Calculations on rhombohedral Mn2CaB2O7 in #155 with PBE+U yield a largest local magnetic moment (spin contribution) of 4.060 μB.
With r2SCAN, we obtain for Ca6VCo3O12 in C2 a largest local magnetic moment (spin contribution) of 2.630 μB.
With r2SCAN, we obtain for Ba2RuCoO6 in P3m1 a largest local magnetic moment (spin contribution) of 2.890 μB.
With LDA, we obtain for ilmenite-type MnGeO3 in R-3 a largest local magnetic moment (spin contribution) of 4.699 μB. Measurements on MnGeO3 (R-3) find an ordered moment of 4.6 μB (for Mn, 4.2 K, time-of-flight neutron powder diffraction).
Calculations on monoclinic TiNiNa2O4 in #10 (+0.75% biaxial strain in the (100) plane) with RPBE+U yield a largest local magnetic moment (spin contribution) of 1.796 μB.
Calculations on monoclinic TiCaCl5 in #15 with PBE yield a largest local magnetic moment (spin contribution) of 0.890 μB.
With r2SCAN, we obtain for orthorhombic NiMgGeO4 in #74 a largest local magnetic moment (spin contribution) of 1.660 μB.
With r2SCAN, we obtain for Ca4ZrMn3O12 in Amm2 a largest local magnetic moment (spin contribution) of 2.760 μB.
Calculations on tetragonal InV2Sr5O10 in #139 with r2SCAN yield a largest local magnetic moment (spin contribution) of 1.410 μB.
With PBE+U, we obtain for MgCo2O3 in Immm a largest local magnetic moment (spin contribution) of 2.640 μB.
With PBE+U, we obtain for tetragonal Co2Ca2SrO6 in #139 a largest local magnetic moment (spin contribution) of 2.830 μB.
With r2SCAN+rVV10, we obtain for Bi2CrIrO6 in P4mm a largest local magnetic moment (spin contribution) of 2.759 μB.
Calculations on a freestanding sheet of Cr2IBr5 (+2% biaxial strain in its plane) with r2SCAN+rVV10 yield a largest local magnetic moment (spin contribution) of 2.844 μB.
With PBE, we obtain for LaMn4P4 in I4/m a largest local magnetic moment (spin contribution) of 0.000 μB.
With PBE+U, we obtain for trigonal CrLiCs2F6 in #164 a largest local magnetic moment (spin contribution) of 2.910 μB.
With PBE+U, we obtain for LiRh3Ni2O8 in Cm a largest local magnetic moment (spin contribution) of 1.790 μB.
With r2SCAN, we obtain for monoclinic CoNaKF5 in #12 a largest local magnetic moment (spin contribution) of 3.200 μB.
With r2SCAN, we obtain for NaCuFeO2 in Pnma a largest local magnetic moment (spin contribution) of 3.670 μB.
With PBEsol, we obtain for pyrophanite (manganese(II) titanate) in #148 (-4.5% biaxial strain in the (0001) plane) a largest local magnetic moment (spin contribution) of 4.104 μB, a strain energy per atom of 47.60 meV/atom and a mean in-plane normal stress in the tension-positive convention of -16.23 GPa. Measurements on unstrained MnTiO3 (I, R-3) find an ordered moment of 4.55 μB (for Mn, neutron diffraction).
Calculations on tetragonal vanadium(II) fluoride (VF2) in #136 with PBE+U yield a largest local magnetic moment (spin contribution) of 2.550 μB.
With r2SCAN, we obtain for tetragonal MnRuPb2O6 in #87 a largest local magnetic moment (spin contribution) of 3.740 μB.
With PBEsol+U, we obtain for VO2 in Pnma a largest local magnetic moment (spin contribution) of 1.058 μB.
Calculations on Cu2FeSiTe4 in Fmm2 (+1.6% biaxial strain in the (001) plane) with mBJ yield a largest local magnetic moment (spin contribution) of 3.187 μB.
Calculations on Nd2NiO4 in Fmmm with r2SCAN yield a largest local magnetic moment (spin contribution) of 2.896 μB. Measurements on Nd2NiO4 (P42/ncm) find an ordered moment of 3.2 μB (for Nd, at 1.5 K, by neutron diffraction, on a polycrystal).
With PBE+U, we obtain for monoclinic FeMnAs2O7 in #5 a largest local magnetic moment (spin contribution) of 4.640 μB.
With PBE, we obtain for tetragonal NiCo5Mg2B2 in #127 a largest local magnetic moment (spin contribution) of 0.770 μB.
With PBE+U, we obtain for Gd6Rh7Ga8Sn8 in Fm-3m a largest local magnetic moment (spin contribution) of 6.950 μB.
With r2SCAN, we obtain for triclinic TlV8O13 in #1 a largest local magnetic moment (spin contribution) of 1.810 μB.
With PBEsol, we obtain for rhombohedral Sn2CoMnO6 in #146 (remark: not the ground state) a largest local magnetic moment (spin contribution) of 3.977 μB.
Calculations on tetragonal SnRuSr2O6 in #87 with r2SCAN yield a largest local magnetic moment (spin contribution) of 1.148 μB.
Calculations on tetragonal Co2Tl2O3 in #96 with PBE+U yield a largest local magnetic moment (spin contribution) of 2.620 μB.
With PBE+U, we obtain for Hg2CrO3 in C2/c a largest local magnetic moment (spin contribution) of 2.900 μB.